When NaSnP (P4/nmm) (on the lattice of NaZnP) is calculated with revPBE, the density of states within about 0.2 eV of the Fermi level is 0.678 states/eV per atom.
When Si4Ge3Sn (Cm) (+1.6% uniaxial strain along [010]) is calculated with GFN1-xTB (tight binding), the volume is 24 Å³/atom.
When Ge5Si7 (Cm, #8) (ε_biax = -0.5% in the (001) plane) is calculated with GFN1-xTB (tight binding), the volume is 23 Å³/atom.
When Cu2PtCo (Cmmm, #65) is calculated with r2SCAN meta-GGA, the density of states within about 0.2 eV of the Fermi level is 0.639 states/eV per atom, the mean Fermi velocity is 3.976 10⁵ m/s, the spin polarisation near the Fermi level is -55.45 % and the largest spin moment on one atom is 2.113 μB.
We ran PET-OMAD-S (machine-learned potential) on WMoO6 (P4mm) (+2% biaxial strain in the (001) plane) and found that its volume is 14 Å³/atom.
When InAgSSe (R3m, #160) is calculated with DFT (PBEsol), the formation energy is -0.4 eV/atom.
We ran DFT (PBEsol) on Au2Pt3Ag (C2, #5) (ε_biax = +1.6% in the (001) plane) and found that its volume is 16 Å³/atom.
When TaNbN2 (P-3m1) is calculated with PET-OMAD-S (machine-learned potential), the lowest optical phonon at the zone centre (negative if imaginary) is 104.3 cm⁻¹.
When PtGe (platinum monogermanide) (I-4m2, #119) is calculated with PBEsol+SOC, the formation energy is 0.0 eV/atom. Experiment gives PtGe (Pnma) a formation enthalpy of -91 kJ/mol (by direct synthesis calorimetry).
When Si2CO6 (C2, #5) (2 GPa) is calculated with DFT-LDA, the volume is 10 Å³/atom.
We ran PBE+D3 on Al2AsSbO8 (P222, #16) (at the lattice parameters of Al2AsPO8) and found that its electron effective mass is 0.52 m_e.
We ran PET-OMAD-S (machine-learned potential) on GeSi5 (P3m1) (-1% uniaxial strain along [0001]) and found that its energy relative to the unstrained cell is 0.880 meV/atom and its uniaxial stress, positive in tension is -1.423 GPa.